With HSE06, we obtain for the (010) face of barium stannate (BaSnO3) (C2/c) (thickness t = 10.4 Å) a theoretical lowest direct bandgap of 3.053 eV. As measured, bulk BaSnO3 (cubic perovskite, Pm-3m) has a smallest direct gap of 3.57 eV (single crystal, 300 K, STEM-EELS).
With HSEsol+SOC, we obtain for the (11-20) ordered Ga0.75Al0.25N surface (R3m) (thickness t = 4.7 Å) a theoretical lowest direct bandgap of 2.463 eV. Experimentally, Ga0.75Al0.25N (alloy, P63mc) has a band gap of 3.95 eV (film, 106 nm, 300 K, spectroscopic ellipsometry).
Calculations on the (100) CsTl2NbTe4 surface (I-42m) (thickness t = 12.3 Å) with HISS yield a theoretical lowest direct bandgap of 1.974 eV.
With HISS, we obtain for the (110) Al2SiS surface (I-42d) (thickness t = 15.7 Å) a theoretical lowest direct bandgap of 1.444 eV.
With HISS, we obtain for the (100) ordered In0.8Ga0.2As surface (I-4) (thickness t = 19.0 Å) a theoretical lowest direct bandgap of 1.461 eV. In the lab, In0.8Ga0.2As (alloy, F-43m) shows a band gap of 0.51 eV (film, 300 K, direct, epitaxial single crystal on (100) GaAs, n = 1e17 to 1e18 cm-3, electroreflectance).
With HSEsol, we obtain for the (11-20) surface of CdIn4Sb4S (R3m) (9.1 Å film) a theoretical lowest direct bandgap of 1.425 eV.
With r2SCAN, we obtain for the (001) surface of TlCdBr3 (Pnma) (7.6 Å film) a theoretical lowest direct bandgap of 3.817 eV.
With HSE06, we obtain for the (010) Y4N2Te3 surface (C2/m) (thickness t = 6.1 Å) a theoretical lowest direct bandgap of 1.267 eV.
With sX-LDA, we obtain for the (100) face of disodium cyanamide (Na2CN2) (C2/m) (thickness t = 11.8 Å) a theoretical lowest direct bandgap of 3.144 eV.
Calculations on the (110) face of barium pyrovanadate (Ba2V2O7) (C2/m) (thickness t = 6.2 Å) with HSE12s yield a theoretical lowest direct bandgap of 5.232 eV. In the lab, bulk Ba2V2O7 (P-1) shows a band gap of 3.09 eV (powder, UV-visible absorption edge).
With r²SCAN+rVV10, we obtain for the (100) surface of Al3AsSb2 (I-4m2) (8.5 Å film) a theoretical lowest direct bandgap of 1.375 eV.
With HSE06+D3(BJ), we obtain for a freestanding sheet of InGaSSe2 (R3m) (layer number N = 1) a theoretical lowest direct bandgap of 1.357 eV.
Calculations on a freestanding sheet of ZrSn2Se6 (R-3) (layer number N = 1) with HSE06+D3 yield a theoretical lowest direct bandgap of 1.381 eV.
Calculations on the (010) CsMgInAs2 surface (C2/m) (thickness t = 4.4 Å) with MS0 yield a theoretical lowest direct bandgap of 1.593 eV.
Calculations on the (001) KLiO surface (Cmce) (thickness t = 12.8 Å) with HSEsol yield a theoretical lowest direct bandgap of 3.280 eV.
Calculations on the (010) KTlO surface (C2/m) (thickness t = 5.4 Å) with HSEsol yield a theoretical lowest direct bandgap of 1.497 eV.
Calculations on a (010) thin film of Ag2PdF4 (~9 Å thick, indexed on the ordered crystal's axes) with HSE06 yield a theoretical lowest direct bandgap of 3.338 eV.
With LDA, we obtain for Ag2GeS3 (P2_1/c) a theoretical lowest direct bandgap of 1.022 eV. Measurements on Ag2GeS3 (Cmc21) find a smallest direct gap of 2.13 eV (powder, UV-vis diffuse reflectance).
With HSE06, we obtain for SrCuInSe3 (P2_1/m) a theoretical lowest direct bandgap of 1.109 eV.
Calculations on MgIn2Po4 (I-42m) with r2SCAN yield a theoretical lowest direct bandgap of 0.327 eV.
Calculations on the (110) PdTl2F6 surface (Fm-3m) (thickness t = 6.0 Å) with HSE06 yield a theoretical lowest direct bandgap of 3.919 eV.
Calculations on the (110) face of calcium molybdate (CaMoO4) (I4_1/amd) (thickness t = 10.4 Å) with r2SCAN yield a theoretical lowest direct bandgap of 4.079 eV. As measured, bulk CaMoO4 (tetragonal scheelite, I41/a) has a band gap of 4.5 eV (single crystal, optical absorption).
Calculations on a (010) film of CuInS2 (about 8 Å thick (on the ordered crystal's own axes), with O for the outermost S) with HISS yield a theoretical lowest direct bandgap of 1.947 eV.
Calculations on the (010) Cs2PdSb2 surface (Cmcm) (thickness t = 7.5 Å) with HISS yield a theoretical lowest direct bandgap of 1.773 eV.